Simulation summary

- Pt2SSe2Te, atomically thin sheet: DFT (LDA) (remark: doubtful) electron affinity 5.02 eV
- MoWS3Se [P3m1, No. 156], +2% biaxial strain in the (0001) plane: rev-vdW-DF2 electron effective mass 0.61 electron masses
- AuAg [Fd-3m]: PET-OMat-S (machine-learned potential) formation energy -0.05 eV per atom; vs measured: Ag0.5Au0.5 (alloy, Fm-3m): formation enthalpy -0.95 kcal/mol (solid solution)
- Al2YLaO6 [Imm2, No. 44], +5.4% shear strain between [001] and [100]: DFT (PBEsol) mean distance to the nearest neighbour 1.974 Å, longest distance from La to its first shell of neighbours 2.984 Å
- ZrSi2CGe2 [Imm2, No. 44]: DFT (LDA) volume 18.8 Å³ per atom
- Pb4C3Ge [P3m1, No. 156]: DFT (PBE) (remark: doubtful: it includes the strain energy of another functional's geometry) formation energy 1.22 eV per atom
- Ga12NiLa4 [Im-3m, No. 229]: DFT (PBE) formation energy -0.55 eV per atom
- AuCs2F4 [I4/mmm, No. 139]: DFT (PBE) density of states within about 0.2 eV of the Fermi level 0.407 states/eV per atom
- Na2AsF [P-6m2], at 5 GPa: DFT (PBEsol) density of states within about 0.2 eV of the Fermi level 0.135 states/eV per atom
- In2PAs [R3m, No. 160]: DFT (PBEsol) volume 26.8 Å³ per atom
- ZrHfGe2O8 [I-4, No. 82], +1% biaxial strain in the (100) plane: MACE-MPA-0 (machine-learned potential) volume 10.8 Å³ per atom
- GeSi2N4 [Pm], at 6 GPa: HSE06@PBE theoretical band gap 5.50 eV
- MoWO6 [P4mm, No. 99], +2% biaxial strain in the (001) plane, other dimensions held: DFT (r2SCAN) energy relative to the unstrained cell 16.60 meV/atom, mean in-plane stress, positive in tension 9.561 GPa
- AlN [P63/mmc]: rVV10 volume 15.8 Å³ per atom; vs measured: AlN (P63mc): volume 10.43 Å³/atom (diffraction)
- Ta2EuO6 [P4/mmm, No. 123]: DFT (PBE) density of states within about 0.2 eV of the Fermi level 0.473 states/eV per atom, spin polarisation near the Fermi level 77.49 %, largest spin moment on one atom 6.487 μB
- MoHfSi2 [Pmm2, No. 25]: DFT (PBEsol) density of states within about 0.2 eV of the Fermi level 0.438 states/eV per atom, mean Fermi velocity 5.588 10⁵ m/s